DFT results

Calculations on KMgSb in P4/nmm with r2SCAN+rVV10 yield a cell volume per atom of 31.4 Å3/atom. In the lab, it shows a volume of 31.65 Å³/atom (diffraction).

Calculations on quadruple perovskite SrCu3Sn4O12 with r2SCAN yield a cell volume per atom of 11.4 Å3/atom.

With r2SCAN, we obtain for wurtzite-kesterite copper zinc silicon sulfide a cell volume per atom of 17.9 Å3/atom. Measurements on Cu2ZnSiS4 (Pmn21) find a volume of 18.26 Å³/atom (296 K, diffraction).

With r2SCAN+rVV10, we obtain for a disordered solid solution of Pb0.625V0.375O in P4/nmm (remark: The cell didn't keep the structure that is given, since its atoms moved up to 1.7 Å from their sites, so its values are those of a distorted form) a cell volume per atom of 17.4 Å3/atom.

Calculations on a disordered solid solution of SrGaAl3O7 in C2/c with r2SCAN yield a cell volume per atom of 13.4 Å3/atom.

With r2SCAN, we obtain for a disordered solid solution of Y0.5Mg0.5B2 in P6/mmm a cell volume per atom of 11.0 Å3/atom.

With r2SCAN, we obtain for strontium dialuminate (SrAl4O7) in C2/c a cell volume per atom of 13.1 Å3/atom. As measured, it has a volume of 13.03 Å³/atom (diffraction).

With r2SCAN, we obtain for a disordered solid solution of Gd0.5Y0.5VO4 in I4_1/amd a cell volume per atom of 13.5 Å3/atom.